According to PBEsol, monoclinic Ag2CO3 has a volume of 12.3 Å³ per atom. In experiments on it, the volume is 12.57 Å³/atom (diffraction).
According to SOGGA, UPtGa intermetallic (P-62m) has an energy of formation of -0.52 eV per atom.